FrCoAmS3 (Cmcm)
functional: DFT-HSE06
computed smallest direct band-gap energy E_g,dir: 1.15 eV

LiAlCr4Te8 (#216)
functional: DFT-HSE06
computed smallest direct band-gap energy E_g,dir: 0.72 eV

ScBr4 (#12)
functional: DFT-HSE06
computed smallest direct band-gap energy E_g,dir: 3.08 eV
computed energy gap including spin-orbit interaction: 3.00 eV

AuSbSe (#15)
functional: DFT-HSE06
computed smallest direct band-gap energy E_g,dir: 0.81 eV
computed energy gap including spin-orbit interaction: 0.41 eV
computed lowest direct energy gap with spin–orbit effects: 0.79 eV

Ge(SeO3)2 (#205)
functional: DFT-HSE06
computed smallest direct band-gap energy E_g,dir: 5.19 eV
computed energy gap including spin-orbit interaction: 5.08 eV
expt.: Ge(SeO3)2 (P21/c): band gap = 5.27 eV (powder, optical diffuse reflectance)

K3PmEr2Te6 (C2/m)
functional: DFT-HSE06
remark: 4f levels left out
computed smallest direct band-gap energy E_g,dir: 2.59 eV
computed energy gap including spin-orbit interaction: 1.61 eV
computed lowest direct energy gap with spin–orbit effects: 2.46 eV

K2(HF)4(HF2)F (#14)
functional: DFT-r2SCAN
computed smallest direct band-gap energy E_g,dir: 8.18 eV

Na2Fe(HPO3)2 (#62)
functional: DFT-HSE06
computed smallest direct band-gap energy E_g,dir: 4.10 eV

SrBi2Se4 (#63)
functional: DFT-HSE06
computed smallest direct band-gap energy E_g,dir: 1.19 eV
computed energy gap including spin-orbit interaction: 0.34 eV
computed lowest direct energy gap with spin–orbit effects: 0.34 eV

sodium disilicate (#33)
functional: DFT-HSE06
computed smallest direct band-gap energy E_g,dir: 6.39 eV
computed energy gap including spin-orbit interaction: 6.36 eV

K3AuI2 (#71)
functional: DFT-HSE06
computed smallest direct band-gap energy E_g,dir: 3.99 eV
computed energy gap including spin-orbit interaction: 3.90 eV
computed lowest direct energy gap with spin–orbit effects: 3.91 eV

Cs3ReCl2F6 (#12)
functional: DFT-r2SCAN
computed smallest direct band-gap energy E_g,dir: 0.49 eV
computed energy gap including spin-orbit interaction: 0.47 eV

AgIn2PSe2 (#119)
functional: DFT-HSE06
computed smallest direct band-gap energy E_g,dir: 0.86 eV
computed energy gap including spin-orbit interaction: 0.81 eV

PmCuPBr (#166)
functional: DFT-HSE06
remark: 4f levels left out
computed smallest direct band-gap energy E_g,dir: 1.81 eV

C12H8N2O4Zn (#43)
functional: DFT-HSE06
computed smallest direct band-gap energy E_g,dir: 4.74 eV
computed energy gap including spin-orbit interaction: 4.73 eV

C8H16CoO12 (#2)
functional: DFT-HSE06
computed smallest direct band-gap energy E_g,dir: 2.92 eV